Simulation summary

r²SCAN run on In7GaSb5As3 in P3m1, at 8 GPa finished: volume = 28 Å^3/atom
r2SCAN+D3(BJ) run on Al3GaS4F4 in P3m1 finished: volume = 19 Å^3/atom
HSE06+D3(BJ) run on monoclinic C₂H₉N₁₁O₈ in C2/c, No. 15, at 0.5 GPa finished: volume = 9 Å^3/atom; vs experimental value: C2H9N11O8 (C2/c) at ambient pressure: volume = 9.33 Å³/atom (200 K, diffraction)
PBEsol run on orthorhombic Bi2Se3 in Pnma, -1.5% biaxial strain in the (001) plane finished: volume = 27 Å^3/atom; vs experimental value: unstrained Bi2Se3 (Pnma): volume = 28.11 Å³/atom (diffraction)
SevenNet-l3i5 (machine-learned potential) run on SiSn in I-4, -1.6% biaxial strain in the (001) plane finished: volume = 27 Å^3/atom
PET-OMAD-S (machine-learned potential) run on trigonal C₅Si₂Ta₂Ti in P3m1, No. 156, P3m1 ordered phase, 40% dissimilar pairs finished: volume = 12 Å^3/atom
PBEsol run on hexagonal Ca₆Si₅SnSr₆ in P-6, No. 174 finished: volume = 30 Å^3/atom
LDA run on Sc3As2Se in P-3m1, +1.5% uniaxial strain along [11-20] finished: volume = 19 Å^3/atom
N12 run on trigonal CaH₆MgSr in P3m1, No. 156 finished: volume = 11 Å^3/atom
PBEsol run on Sr2FeZnO6 in Fm-3m finished: volume = 11 Å^3/atom
PBEsol run on triclinic MoPd₃Se₆Te₂ in P1, No. 1 finished: volume = 21 Å^3/atom
PBEsol run on tetragonal ordered Hf₀.₇₅Ti₀.₂₅O₂ in P-4m2, No. 115 finished: volume = 11 Å^3/atom